DFT results

We ran DFT (PBEsol) on BaAuO$_2$(11$\bar{2}$0) [R$\bar{3}$m] (slab thickness = 6.3 Å) and found that its theoretical band gap E$_g$ is 0.00 eV. When Rb$_2$WF$_4$Cl$_2$ [C2/m] is calculated with DFT (PBEsol), the theoretical band gap E$_g$ is 0.00 eV. When Zr2S3Se [Pmn21] is calculated with HSEsol, the theoretical band gap E$_g$ is 1.46 eV. We ran hybrid DFT (HSE06) on Ir$_3$Ge [I4/mcm] and found that its theoretical band gap E$_g$ is 0.00 eV. When the (110) surface of Li8Pb3 [C2/m] (12.1 Å film) is calculated with hybrid DFT (HSE06), the theoretical band gap E$_g$ is 0.00 eV. When a (100) film of Ca$_2$Pd$_2$Cu (roughly 7 angstroms thick, using the ordered phase's crystallographic axes, outermost calcium atoms replaced by barium) is calculated with mBEEF, the theoretical band gap E$_g$ is 0.00 eV. We ran HSE03 on a (11-20) film of PtFeO2 (about 8 Å thick (on the ordered crystal's own axes), with Co for the outermost Fe) and found that its theoretical band gap E$_g$ is 0.00 eV. When Ra$_2$ZrO$_4$ [I4/mmm] is calculated with TASK, the theoretical band gap E$_g$ is 4.18 eV. When Zr$_3$PdAu$_2$Zn$_3$ [P$\bar{6}$2m] is calculated with vdW-DF3-opt1, the theoretical band gap E$_g$ is 0.00 eV. When NbAu$_4$Ag [P4/mmm] is calculated with hybrid DFT (HSE06), the theoretical band gap E$_g$ is 0.00 eV. When the (110) surface of W5Ir4Ni [P4/mmm] (3.9 Å film) is calculated with hybrid DFT (HSE06), the theoretical band gap E$_g$ is 0.00 eV. We ran hybrid DFT (HSE06) on Fe$_5$Pt$_3$PdNi(110) [P4mm] (slab thickness = 5.6 Å) and found that its theoretical band gap E$_g$ is 0.00 eV. In experiments on bulk HfIrGe (Pnma), the band gap is 0 eV (a metal, no gap). When HfIrGe(10$\bar{1}$0) [P6$_3$mc] (slab thickness = 11.0 Å) is calculated with hybrid DFT (HSE06), the theoretical band gap E$_g$ is 0.00 eV. When V$_4$TiNbGa$_4$ [P4/m] is calculated with HSE12s, the theoretical band gap E$_g$ is 0.00 eV. We ran DFT (PBEsol) on La$_2$FeCoO$_6$ [R$\bar{3}$] (remark: doubtful: the gap is so narrow that the bands may be crossed or inverted) and found that its theoretical band gap E$_g$ is 0.12 eV. We ran hybrid DFT (HSE06) on a (11-20) film of RuAgCu2 (about 8 Å thick, with Rh for the outermost Ag) and found that its theoretical band gap E$_g$ is 0.00 eV. When Cs2TeCl4Br2 [I4/mmm] is calculated with DFT (PBEsol), the theoretical band gap E$_g$ is 2.16 eV. When the (110) surface of GdP [Fm-3m] (10.0 Å film) is calculated with LDA (VWN), the theoretical band gap E$_g$ is 0.00 eV. When MgIr$_2$O$_6$(001) [P4$_2$/mnm] (slab thickness = 18.5 Å) is calculated with hybrid DFT (HSE06), the theoretical band gap E$_g$ is 0.00 eV. Experiment gives Zr3N4 (I-43d) a band gap of 1.6 eV (cubic Th3P4 type, direct; spectroscopy combined with theory, soft X-ray spectroscopy). When c-Zr$_3$N$_4$ [I$\bar{4}$3d] is calculated with hybrid DFT (HSE06), the theoretical band gap E$_g$ is 1.58 eV. When CdZrF$_6$(001) [Fm$\bar{3}$m] (slab thickness = 8.4 Å) is calculated with DFT (r2SCAN), the theoretical band gap E$_g$ is 6.43 eV. In experiments on Cu2ZnGeSe4 (phase not stated), the band gap is 1.63 eV (direct). We ran DFT (PBEsol) on stannite-type Cu$_2$ZnGeSe$_4$ and found that its theoretical band gap E$_g$ is 0.00 eV. We ran HSE03 on Ag$_2$AlBSe$_4$(100) [I$\bar{4}$] (slab thickness = 11.5 Å) and found that its theoretical band gap E$_g$ is 1.28 eV. We ran HISS on FeRhPdZn [F$\bar{4}$3m] and found that its theoretical band gap E$_g$ is 0.00 eV. We ran DD-RSH-CAM on BeZnTe$_2$ [Pmn2$_1$] and found that its theoretical band gap E$_g$ is 2.76 eV. When YbGa$_2$Al$_2$ [I4/mmm] is calculated with r2SCAN+SOC, the theoretical band gap E$_g$ is 0.00 eV. We ran r2SCAN+D3(BJ) on ScAgF$_4$(110) [P2$_1$/c] (slab thickness = 9.7 Å) and found that its theoretical band gap E$_g$ is 2.78 eV. In the lab, Ga (phase not stated) shows a band gap of 0 eV (a metal, no gap). When Ga-III [I4/mmm] is calculated with HISS, the theoretical band gap E$_g$ is 0.00 eV. We ran hybrid DFT (HSE06) on the (11-20) surface of TiSe [P-6m2] (8.4 Å film) and found that its theoretical band gap E$_g$ is 0.00 eV. When TiPd$_2$Zn$_3$(110) [P4mm] (slab thickness = 6.7 Å) is calculated with hybrid DFT (HSE06), the theoretical band gap E$_g$ is 0.00 eV. We ran hybrid DFT (HSE06) on Ta$_2$AlO$_6$(100) [P4$_2$/mnm] (slab thickness = 4.6 Å) and found that its theoretical band gap E$_g$ is 0.00 eV. When a sheet of TaPdNiTe3 [P21/m] (2 layers) is calculated with HSE06+D3(BJ), the theoretical band gap E$_g$ is 0.00 eV.